{"compound": "monoclinic NaSbSe2", "space_group": "P2/c", "method": "GGA-PBE", "formation energy [eV per atom]": -0.64}
{"compound": "PdPt2Ni", "space_group": "Pmmm", "method": "SevenNet-l3i5 (machine-learned potential)", "bulk modulus [GPa]": 222}
{"compound": "Zr5AlSiC3", "space_group": "R3m", "method": "SevenNet-l3i5 (machine-learned potential)", "shear modulus (Hill average) [GPa]": 82.06, "Young's modulus (Hill average) [GPa]": 207.0, "elastic constant C11 [GPa]": 257.4, "elastic constant C12 [GPa]": 91.88, "elastic constant C13 [GPa]": 96.73, "elastic constant C33 [GPa]": 217.2}
{"compound": "tetragonal ordered TlI0.5Br0.5", "space_group": "P4/mmm", "method": "GGA-PBE", "mean electron effective mass [electron masses]": 0.32}
{"compound": "rhombohedral Zn3InAlO6", "space_group": "R3m", "system": "at 10 gigapascals", "method": "PET-OMat-S (machine-learned potential)", "volume [Å³ per atom]": 11.6}
{"compound": "orthorhombic BaTiO3", "system": "+1% biaxial strain parallel to (001)", "method": "PBE0", "calculated band gap [eV]": 4.26, "experimental value": "unstrained BaTiO3 (P4mm): band gap 3.3 eV"}
{"compound": "monoclinic YIn2Cu3O6", "space_group": "C2/m", "system": "uniaxially strained by -1.2% along [001]", "method": "GGA-PBEsol", "energy relative to the unstrained cell [meV/atom]": 0.681, "uniaxial stress, positive in tension [GPa]": -1.232}
{"compound": "HfSe2", "system": "two-dimensional structure", "method": "PET-OMAD-S (machine-learned potential)", "lowest optical phonon at the zone centre (negative if imaginary) [cm⁻¹]": 93.25}
{"compound": "monoclinic InS", "space_group": "C2/m", "method": "PET-OMAD-S+D3(BJ) (machine-learned potential)", "volume [Å³ per atom]": 21.2, "experimental value": "InS (Pnnm): volume 23.29 Å³/atom (diffraction)"}
{"compound": "tetragonal AuCuSb", "space_group": "P4/nmm", "method": "vdW-DF2", "remark": "doubtful: it includes the strain energy of another functional's geometry", "formation energy [eV per atom]": 0.37}
{"compound": "zinc-blende Si0.5Ge0.5", "method": "GGA-PBE", "volume [Å³ per atom]": 22.1}
{"compound": "LuSr2VO6", "space_group": "P4/mmm", "method": "PET-MAD-S 1.6 (machine-learned potential)", "elastic constant C44 [GPa]": 54.64, "Poisson's ratio (Hill average)": 0.252, "longitudinal speed of sound in a polycrystal [km/s]": 6.278, "transverse speed of sound in a polycrystal [km/s]": 3.614, "elastic Debye temperature [K]": 506.5}
{"compound": "tetragonal KNbO3", "space_group": "P4mm", "system": "uniaxially strained by -2.25% along [110]", "method": "r²SCAN", "lowest optical phonon at the zone centre (negative if imaginary) [cm⁻¹]": -27.34, "mean electronic relative permittivity": 4.963, "long-wavelength refractive index (mean over directions)": 2.228, "experimental value": "unstrained KNbO3 (Amm2): electronic permittivity 4.69, refractive index 2.2912 (single crystal, at 600 nm)"}
{"compound": "GeSiO4", "space_group": "Cmmm", "system": "+3% uniaxial strain along [010]", "method": "GGA-PBE", "lattice constant a [Å]": 6.152, "lattice constant b [Å]": 6.388, "lattice constant c [Å]": 2.779, "density [g/cm³]": 5.009, "mean distance to the nearest neighbour [Å]": 1.829, "shortest distance from Si to its first shell of neighbours [Å]": 1.812}
{"compound": "orthorhombic Ta2O5", "space_group": "Cmmm", "system": "uniaxially strained by +3% along [100], zero transverse strain", "method": "r²SCAN", "hole mass (harmonic mean over directions) [m_e]": 2.286}
{"compound": "rhombohedral YSc3In3N7", "space_group": "R3m", "method": "LDA", "volume [Å³ per atom]": 11.9}